## 2H-WSe₂, platinum replacing tungsten, 12.5% Pt substitution
hybrid DFT (HSE06) results
calculated largest energy gap near the Fermi level: 0.698 eV
calculated highest occupied to lowest unoccupied eigenvalue gap: 0.698 eV
measured: undoped WSe2 (P63/mmc): band gap = 1.25 eV (an indirect gap, at an unstated temperature)

## GeSi8C (R3m)
GFN1-xTB (tight binding) results
electronic density of states near the Fermi level (within about 0.4 eV): 0.083 states/eV per atom

## NiAl2, (100) film, about 8 Å thick ({100} on the underlying tetragonal axes), with In for the outermost Al
r2SCAN+rVV10 results
calculated bandgap: 0.00 eV

## monoclinic SnSi₂N₄ (Cc, no. 9)
GW (G₀W₀@r2SCAN) results
calculated largest energy gap near the Fermi level: 3.744 eV
calculated highest occupied to lowest unoccupied eigenvalue gap: 3.744 eV

## cubic Cs₂UBr₆ (Fm-3m, no. 225), (1 1 1)-oriented surface, 12.7 Å thick layer
rMS-RPBEl results
total magnetic moment per atom: 0.22 μB per atom

## orthorhombic Ni₄Hg₃Ge (Fmmm, no. 69)
DFT (r2SCAN) results
optical reflectance for 589 nm light: 47.13 %
n at 589 nm: 2.488
k (589 nm): 2.580
n at 193 nm: 1.109
k (193 nm): 2.231

## Ge5Si7 (P-4m2), Sn substituting for Si (site 1 of 4), 1 in 28
DFT (PBEsol) results
substitutional energy: 0.36 eV

## orthorhombic Cu2GeSe3 (Imm2), Sn substituting for Se (next to 2 Cu and 2 Ge), 1 in 15
DFT (r2SCAN) results
electronic density of states near the Fermi level (within about 0.4 eV): 0.219 states/eV per atom

## tetragonal ScNiCu (I4mm, no. 107), (1 1 0)-oriented surface, 4.5 Å thick layer
DFT (r2SCAN) results
surface energy per unit area: 1.23 J/m^2

## orthorhombic MoBr₃ (Pmmn, no. 59), selenium replacing bromine (site 1 of 4), site fraction 1/24
r2SCAN+rVV10 results
total spin moment per cell: 1 μ_B
maximum atom-resolved spin moment: 2.028 μ_B

## Ni2AuSn2 (P3m1), (11-20) surface, 6.4 Å film
r2SCAN+rVV10 results
surface energy per unit area: 1.29 J/m^2

## trigonal Sc₃AgIn₂ (P-3m1, no. 164), (10-10)-oriented surface, 12.8 Å thick layer
r2SCAN+rVV10 results
calculated bandgap: 0.00 eV

## rhombohedral Co₃Zn (R-3m, no. 166), (10-10)-oriented surface, 5.8 Å thick layer
DFT (r2SCAN) results
surface energy per unit area: 2.12 J/m^2

## triclinic SrYO (P-1, no. 2), neutral missing oxygen atom (site 1 of 2), cell size N_atoms = 36
MS1 results
electronic density of states near the Fermi level (within about 0.4 eV): 0.688 states/eV per atom

## La3Pt4Ge2 (C2/m), neutral La vacancy (site 1 of 2), 27-atom cell, from the pure elements
DFT (r2SCAN) results
remark: doubtful: it includes the strain energy of another functional's geometry
energy of formation: 4.82 eV

## K2ZnBr4 (P21/m), neutral Zn vacancy, 28-atom cell
hybrid DFT (HSE06) results
calculated largest energy gap near the Fermi level: 2.429 eV
calculated highest occupied to lowest unoccupied eigenvalue gap: 2.241 eV

## trigonal BaLaZn₂Si₂ (P-3m1, no. 164), (11-20)-oriented surface, 4.2 Å thick layer
DFT (PBEsol) results
surface energy per unit area: 1.08 J/m^2

## NbVW (Imma)
DFT (PBEsol) results
electronic density of states near the Fermi level (within about 0.4 eV): 0.580 states/eV per atom

## orthorhombic Au₄In₂SnSb (Pmm2, no. 25)
DFT (r2SCAN) results
remark: doubtful: the k-mesh, or the interpolation on it, may be too coarse
cell parameter a: 3.991 Å
cell parameter along the b axis: 4.084 Å
unit-cell parameter c: 10.71 Å

## monoclinic K₅H₃F₂ (C2/m, no. 12)
SevenNet-0+D3(BJ) (machine-learned potential) results
bulk modulus B_0: 25 GPa

## tetragonal TaMnPt₂ (I4/mmm, no. 139), (1 0 0)-oriented surface, 5.8 Å thick layer
hybrid DFT (HSE06) results
electronic density of states near the Fermi level (within about 0.2 eV): 0.415 states/eV per atom
spin polarization near the Fermi level: -0.29 %
maximum atom-resolved spin moment: 4.527 μ_B

## VMo (Pm-3m), (110) surface, 6.4 Å film
r2SCAN+rVV10 results
work function Φ: 4.84 eV

## trigonal Sr₃Si₅ (P31m, no. 157), neutral hydrogen interstitial defect, cell size N_atoms = 24
r2SCAN+SOC results
electronic density of states near the Fermi level (within about 0.4 eV): 0.284 states/eV per atom

## monoclinic Li₂MgZrSe₄ (P2/m, no. 10)
TASK results
hole effective mass m_h* harmonically averaged over directions: 0.504 m_0

## monoclinic La₂ZnSi (P2₁/m, no. 11)
DFT (PBEsol) results
electronic density of states near the Fermi level (within about 0.4 eV): 0.979 states/eV per atom

## orthorhombic V₃C (Cmcm, no. 63)
DFT (PBEsol) results
V/N: 10.5 Å^3/atom

## CaAuAl (P4/nmm)
DFT (PBEsol) results
bulk modulus B_0: 65 GPa

## Ru7Rh2Pt5 (P3m1), Au substituting for Pt (site 2 of 5), 20% Au
LDA+SOC results
electronic density of states near the Fermi level (within about 0.4 eV): 1.151 states/eV per atom

## orthorhombic ZrPtGe (Pnma, no. 62), (0 0 1)-oriented surface, 11.5 Å thick layer
DFT (PBEsol) results
surface energy per unit area: 2.33 J/m^2

## monoclinic Zr₂NiSi₂ (C2/m, no. 12), (0 1 0)-oriented surface, 3.9 Å thick layer
DFT (PBEsol) results
electronic density of states near the Fermi level (within about 0.2 eV): 0.808 states/eV per atom

## RbKMgH4 (I4mm), neutral Rb-on-K antisite, 63-atom cell, from the pure elements
DFT (PBEsol) results
energy of formation: 0.04 eV

## C15 TaV₂ (Fd-3m, no. 227), sodium replacing tantalum, site fraction 1/8
HSE12s results
remark: doubtful
electronic density of states near the Fermi level (within about 0.4 eV): 0.731 states/eV per atom